crystal; space group; system; method; remark; theoretical energy gap [eV]; observed
Ru₂Al₃; I4/mmm; -1.5% axial strain in the [100] direction; hybrid DFT (HSE06); -; 0.00; -
RbNdS₂; R3̄m; sheared by +4.5% between the [0001] and [112̄0] axes; PBEsol+SOC; doubtful: the cells may be in different spin or electronic states, so their differences needn't come from the stated change; 0.00; -
LaPtAlO6; P312; -3% biaxial strain in the (10-10) plane, other dimensions held; vdW-DF3-opt1; -; 0.00; -
CsKAl₂Pb₂; P4mm; -; hybrid DFT (HSE06); -; 0.00; -
FeCd2SeTe2; C2/m; -; DFT-PBEsol; -; 0.00; -
SrTa₄O₁₁; P6₃22; +2% axial strain in the [11̄00] direction; BEEF-vdW; -; 3.66; -
Pr2O2Te; P-3m1; -; DFT (r2SCAN); doubtful: the cell isn't fully relaxed; 0.00; Pr2O2Te (I4/mmm): band gap = 2.6 eV (powder, diffuse reflectance)
NiAl; R3̄m; -; hybrid DFT (HSE06); -; 0.00; NiAl (CsCl structure, Pm-3m): band gap = 0 eV (metallic, no gap)
CsAlTe2; Immm; at 6 GPa; AM05; -; 1.14; -
Sc₃Pt₄Zn₂; C2/m; -; hybrid DFT (HSE06); -; 0.00; -
Ta2W3Mo2; R-3m; -; optB88-vdW; -; 0.00; -
Na4MgSi2Se6; C2; -; hybrid DFT (HSE06); -; 3.79; band gap = 2.85 eV (monoclinic)